- half-Heusler MgCuSn: PBE DOS within ~0.2 eV of EF 0.349 states/eV per atom, avg. Fermi velocity vF 9.880 10⁵ m/s, G_Hill 34.77 GPa, VRH-averaged elastic modulus E 88.22 GPa, elastic stiffness constant C11 107.0 GPa, elastic stiffness constant C12 41.81 GPa
- TiSi2O6 (C222): LDA hole conductivity effective mass (directional harmonic mean) 2.056 m_e
- ordered MoSe0.5S1.5, 2D form, isotropic in-plane strain of -0.8%: PET-OMat-S+D3(BJ) (machine-learned potential) total energy per atom referenced to zero strain 1.569 meV atom⁻¹, mean normal membrane stress (tension positive) -1.069 N/m
- WCrO6 (P4/nmm): PET-MAD-S 1.6 (machine-learned potential) volume per atom 14.0 Å3/atom
- Sr2YTaF12 (C222): PBEsol (remark: doubtful) hole conductivity effective mass (directional harmonic mean) 5.181 m_e
- CSi5 (P-6m2), +0.5% isotropic strain within the (0001) plane: PBEsol DOS within ~0.4 eV of EF 0.150 states/eV per atom, total energy per atom referenced to zero strain 0.507 meV atom⁻¹, mean in-plane stress σ∥ (positive = tensile) 1.018 GPa
- AlB2N2P (Cm), on the lattice of GaB2N2P: PW91 me* 0.73 m_e
- SbF3 (Pnma): PBEsol D_calc 4.868 g/cm^3, avg. NN distance rNN 2.011 angstrom, a 7.820 angstrom, cell length b 7.265 angstrom, c-axis lattice parameter 4.294 angstrom, mean distance d_avg of the 9 nearest atoms from the Sb site 2.572 angstrom; vs observed: SbF3 (orthorhombic, Ama2): density = 4.379 g/cm³ (294 K)
- BP (R-3m): PBE+D3 volume per atom 11.6 Å3/atom; vs observed: BP (F-43m): volume = 11.77 Å³/atom (diffraction)
- ZrPtGe (F-43m): PET-MAD-S 1.6 (machine-learned potential) (remark: without LO-TO splitting) highest optical phonon frequency at Γ 203 cm-1
- zinc-blende MgSe (F-43m): GW (G0W0 from PBEsol) calculated smallest direct gap 4.054 eV; vs observed: band gap = 4.05 eV (zinc blende, 300 K)
- ordered AlSe0.5S0.5 (Pmn21): HSE06@PBE calculated smallest direct gap 2.566 eV
- 3R-CuInO2: LDA volume per atom 13.2 Å3/atom; vs observed: volume = 13.60 Å³/atom (diffraction)
- Nb2Se2STe, 2D form, fixed Mo2Se2STe cell: PBEsol (remark: doubtful) E_vac − EF 4.86 eV
- gamma-TiAl (P4/mmm): PBEsol aggregate shear-wave velocity VS 4.246 km s⁻¹, Debye temperature from elastic constants 559.9 K
- TlInAsBr (Fmmm): PBE D_calc 6.348 g/cm^3, avg. NN distance rNN 2.902 angstrom, a 7.231 angstrom, cell length b 11.19 angstrom, c-axis lattice parameter 12.26 angstrom, mean distance d_avg of the 2 nearest atoms from the Br site 2.825 angstrom
- ordered Ge0.5Si0.5O2 (C2/m): SevenNet-l3i5 (machine-learned potential) relative energy E_rel (reference: Pmn21 ordering) -1.153 meV atom⁻¹
- TlGaSeTe (Pm): PBEsol D_calc 7.252 g/cm^3, avg. NN distance rNN 2.704 angstrom, a 8.177 angstrom, cell length b 6.575 angstrom, c-axis lattice parameter 8.189 angstrom, β (conventional cell) 90.87 degrees
- PtMn3 (Pm-3m): PBE (remark: not the ground state) DOS within ~0.2 eV of EF 1.172 states/eV per atom, spin polarization near the Fermi level 16.05 %, largest on-site spin moment 0.690 Bohr magnetons; vs observed: ordered moment = 3 μB (for Mn, give or take 0.3, at 77 K, by neutron diffraction, on a powder)
- PbGe (P63mc): r2SCAN D_calc 7.307 g/cm^3, avg. NN distance rNN 2.739 angstrom, a 4.468 angstrom, c-axis lattice parameter 7.355 angstrom, mean distance d_avg of the 4 nearest atoms from the Pb site 2.744 angstrom
- Mg6GaSb (P-6m2): r2SCAN+SOC (remark: doubtful: it includes the strain energy of another functional's geometry) heat of formation -0.11 eV per atom
- IrO2 (P42/mnm), -0.8% uniaxial strain parallel to [100]: PBE DOS within ~0.2 eV of EF 0.510 states/eV per atom, total energy per atom referenced to zero strain 0.256 meV atom⁻¹, uniaxial stress (tension positive) -0.824 GPa
- ZrNbRu2Si2 (Pm), under 8 GPa pressure: LDA DOS within ~0.4 eV of EF 0.614 states/eV per atom
- θ-TaN (P-6m2): CHGNet 0.3.0 (machine-learned potential) (remark: without LO-TO splitting) highest optical phonon frequency at Γ 536 cm-1
- ordered W0.6Mo0.4Si2 (C2/m), +1% uniaxial strain parallel to [001]: PBEsol a 8.439 angstrom, cell length b 3.191 angstrom, c-axis lattice parameter 15.15 angstrom, D_calc 8.444 g/cm^3, avg. NN distance rNN 2.591 angstrom, shortest bond length from Si to its first coordination sphere 2.580 angstrom
- AuSbO2 (R-3m), at 10 GPa: MACE-MPA-0 (machine-learned potential) volume per atom 15.8 Å3/atom
- α-cristobalite SiO2 (P41212), +1.5% biaxial strain in the (001) plane, other dimensions held: HSE03 calculated smallest direct gap 7.019 eV; vs observed: unstrained SiO2 (P42/mnm): optical gap = 8.75 eV (single crystal, 290 K, optical absorption threshold)
- Cu (Fm-3m): PET-OMAD-S (machine-learned potential) volume per atom 11.3 Å3/atom; vs observed: volume = 11.81 Å³/atom (diffraction)
- TiTa (Cmmm), -1.5% uniaxial strain parallel to [100]: PBEsol DOS within ~0.2 eV of EF 1.705 states/eV per atom, avg. Fermi velocity vF 3.645 10⁵ m/s, total energy per atom referenced to zero strain 0.886 meV atom⁻¹, uniaxial stress (tension positive) -1.292 GPa
- Tb2MnVO6 (P21/c): PBE+U volume per atom 12.0 Å3/atom
- InGaAsSb (P3m1): PBEsol a 4.298 angstrom, c-axis lattice parameter 7.087 angstrom, D_calc 5.582 g/cm^3, avg. NN distance rNN 2.552 angstrom, shortest bond length from Sb to its first coordination sphere 2.641 angstrom, distance from antimony to the furthest atom in its first coordination sphere 2.825 angstrom
- Sr2PtPd3As4 (Cm), -1.2% isotropic strain within the (001) plane: PBE a 11.04 angstrom, cell length b 4.422 angstrom, c-axis lattice parameter 9.106 angstrom, D_calc 8.045 g/cm^3, avg. NN distance rNN 2.674 angstrom, shortest bond length from Pt to its first coordination sphere 2.515 angstrom